First-principles data

HSE06@PBE gives the (11-20) surface of GaBP2 [P3m1] (7.1 Å film) a calculated band-gap energy of 1.66 eV.
HSE06@PBE gives a two-dimensional crystal of BiSbTe₃ [#160] (thickness 1 layer) (remark: doubtful) an electron affinity (EA) of 4.05 eV.
PBEsol predicts that ZnSnAsSb [#160] has a lattice constant a of 4.258 Å, a lattice constant c of 21.19 Å, a calculated density of 5.702 g/cm3, a mean nearest-neighbour (NN) spacing of 2.582 Å and a min. internuclear distance of 2.481 Å.
PBE predicts that a Sb dopant on a Te site in a sheet of Ga₂TeSe (with 11.1% antimony and +0.5% equibiaxial strain in the sheet plane) has a distance between the outermost atomic planes of 5.177 Å, a ⟨d⟩ from the doped site to its 3 NNs of 2.677 Å and a relative variation of the area per atom of 0.000 %.
PBEsol gives Ag2Se [Cmcm] a mean atomic volume of 21.7 Å³ per atom. Measurements on Ag2Se (P212121) find a volume of 19.86 Å³/atom (290 K, diffraction).
r2SCAN gives a (110)-oriented surface of TiZrCN [#123] (9.0 Å slab) a surface energy γ of 1.30 J/m².
r2SCAN predicts that molybdenum tungsten oxide (MoW₃O₁₂) [#229] (remark: doubtful) has a directional harmonic mean hole mass ⟨1/mh*⟩⁻¹ of 1.818 m0.
r2SCAN gives CaCd₂C₃N₆ [#12] (remark: doubtful: it includes the strain energy of another functional's geometry) a formation energy referenced to the R3̄m phases of CaCN₂ and CdCN₂ of -0.072 meV per atom.
MACE-MPA-0+D3(BJ) (machine-learned potential) gives indium aluminum gallium antimonide (In₈AlGaSb₁₀) [#8] a K0 of 47 GPa.
PBE+D3 gives magnesium zinc oxide (MgZn₅O₆) [#8] an E_f of -1.65 eV atom⁻¹.
PBEsol predicts that a (010)-oriented surface of platinum nickel silicide (PtNiSi₂) [#26] (5.8 Å slab) has a mean nearest-neighbour (NN) spacing of 2.301 Å, a height difference between the highest and lowest nuclei in the film of 4.507 Å and a min. internuclear distance of 2.277 Å.
PW91 predicts that In2GaPAs2 [Imm2] (remark: doubtful: it includes the strain energy of another functional's geometry) has an E_f of -0.28 eV atom⁻¹.
PBEsol predicts that GeSi₂O₆ [#21] has a mean atomic volume of 14.6 Å³ per atom.
PET-MAD-S 1.6 (machine-learned potential) gives Al₃Ga₃As₄P₂ [#8] a K0 of 70 GPa.
MACE-MPA-0 (machine-learned potential) predicts that intermetallic MoFeAl [#107] has a K0 of 212 GPa.
PBEsol predicts that a (110) film of SrF2 (about 8 Å thick, with Ca for the outermost Sr) has an electron affinity (EA) of 1.18 eV.
PBE predicts that CsO₃Cl [#31] has a lattice constant a of 6.554 Å, a cell parameter along the b axis of 4.709 Å, a lattice constant c of 6.899 Å, a calculated density of 3.374 g/cm3, a mean nearest-neighbour (NN) spacing of 1.869 Å and a min. internuclear distance of 1.510 Å. Measurements on CsO3Cl (hexagonal, R3m) find a density of 3.57 g/cm³ (298 K).
PBEsol gives Al₂SbAs [#115] a GH of 33.18 GPa, a Young's modulus E in the Hill approximation of 84.40 GPa, a single-crystal elastic constant C11 of 112.5 GPa and a single-crystal elastic constant C12 of 26.23 GPa.
PBE+D3(BJ) predicts that In₂GaSe₂S [#8] has an electron band mass of 0.11 m0.
r2SCAN predicts that a Bi dopant on a Sn site in rock-salt tin antimonide [#225] (1-in-16 replacement) has a lattice constant a of 6.155 Å, a ⟨d⟩ from the doped site to its 6 NNs of 3.128 Å and a volume change per atom of 0.834 %.
PBE+D3(BJ) predicts that indium gallium selenide (In₃GaSe₄) [#156] has an electron band mass of 0.08 m0.
PBEsol gives WFeCo2P2 [Pmn21] an E_f of -0.57 eV atom⁻¹.
LDA (VWN) gives the (111) surface of L12 Pd3Fe [Pm-3m] (9.0 Å film) a net spin moment of 1.05 μB per atom.
WC gives a two-dimensional crystal of Al₂TeS (remark: doubtful) an IP of 4.84 eV.